Q: What does SCAN give for La3InS (space group No. 221)?
A: The calculated band gap E_g is 0.00 eV.

Task: estimate the GGA-PBEsol result for YCuSn (space group P4/nmm) (remark: without LO-TO splitting).
Answer: maximum zone-center phonon frequency (no LO-TO splitting) 193 1/cm

Task: estimate the LDA result for MgHfN2 (space group R-3m) (at 7.5 GPa).
Answer: calculated lowest direct band-gap energy E_dir 2.204 eV

As measured, HfNi (Cmcm) has a formation enthalpy of -96.7 kJ/mol (by direct synthesis calorimetry).
Task: estimate the r²SCAN result for B33 HfNi (space group No. 63).
Answer: formation energy -0.50 eV atom⁻¹

Task: estimate the GGA-PBEsol result for Tl2CdPbBr6 (space group No. 146).
Answer: volume per atom 34.3 A^3/atom

Task: estimate the GGA-PBEsol result for MgNiP (space group I4/mmm).
Answer: calculated band gap E_g 0.00 eV

Task: estimate the RPA@r2SCAN result for HfPdNiGa (space group F-43m).
Answer: formation energy -0.61 eV atom⁻¹

Task: estimate the MS2 result for ordered Ga0.8Al0.2P0.4As0.6 (space group No. 160) (remark: doubtful: it includes the strain energy of another functional's geometry).
Answer: formation energy -0.44 eV atom⁻¹

Task: estimate the r2SCAN+rVV10 result for In2MnZnF6 (space group No. 225) (biaxially strained by +2% in the (110) plane, cell otherwise fixed).
Answer: net magnetic moment μ 0.50 μ_B/atom

Task: estimate the HISS result for TlGeI3 (space group R-3).
Answer: CBM effective mass 0.71 m₀

Q: What does r²SCAN give for Na2ZnSiS2Se2 (space group No. 42) ((010) plane strained biaxially by +2.4%)?
A: The maximum first-shell bond length around silicon is 2.287 angstrom and the strain perpendicular to the (010) plane is -1.073 %.

Task: estimate the r2SCAN0 result for Al6P3AsSb2 (space group No. 156).
Answer: calculated lowest direct band-gap energy E_dir 2.243 eV